Calculated properties

Within PET-OMat-S (machine-learned potential), L10 FeNi (P4/mmm) (under uniaxial strain of -3% in the [110] direction) is found to have a wavenumber of the lowest-lying optical phonon at the Brillouin zone centre (negative if imaginary) of 192.2 cm^-1.

Within PBE, rhombohedral As2PI (R-3m) (at 4.5 GPa) is found to have a DOS near EF (about ±0.2 eV) of 0.494 states/eV per atom and an average electron speed at the Fermi level of 8.534 10⁵ m/s.

Within r2SCAN, TaAl5 (R-3c) is found to have a DOS near EF (about ±0.4 eV) of 0.250 states/eV per atom.

As measured, TiO2 (anatase, I41/amd) at ambient pressure has a highest zone-centre phonon of 639 cm⁻¹ (powder, Raman). Within PBEsol, anatase titanium dioxide (I41/amd) (at 3 GPa) (remark: without LO-TO splitting) is found to have a highest phonon wavenumber at q = 0 (without LO–TO splitting) of 632 cm^-1.

Within PBE, Sc5GaN6 (C2/m) is found to have an average electron effective mass of 0.28 mₑ.

Within PBE, a 2D sheet of NbW2S6 (strained -1% along both in-plane axes) is found to have a DOS near EF (about ±0.2 eV) of 0.397 states/eV per atom.

tetragonal CZTS (Cu2ZnSnS4) (I-42m) (under uniaxial strain of +0.8% in the [001] direction) was studied in r2SCAN, where its energy relative to the unstrained structure equals 0.208 meV/atom and its uniaxial normal stress (compression negative) equals 0.439 GPa.

Ga3AlP3As (Cm) (+1.5% uniaxial strain along [010]) was studied in PBEsol, where its mean atomic volume equals 21.0 Å³/atom.

In experiments on TiHfO4 (alloy, Pbcn), the static permittivity is 33 (293 K, dielectric measurement at 1 kHz). orthorhombic TiHfO4 (Pnc2) was studied in PBEsol, where its low-frequency dielectric constant equals 32.9.

tetragonal CeTi2Sn2Sb (P4mm) was studied in PBE, where its mean atomic volume equals 25.7 Å³/atom.

rhombohedral Fe2Co4InAl (R-3m) ((0001) plane strained biaxially by +2.4%) was studied in PBE, where its max. atomic spin moment ms equals 2.792 μB, its energy relative to the unstrained structure equals 15.15 meV/atom and its average of the two in-plane principal stresses (tension taken as positive) equals 7.793 GPa.

Within r2SCAN, Hg7Se2Te5 (R3m) is found to have a mean atomic volume of 33.9 Å³/atom.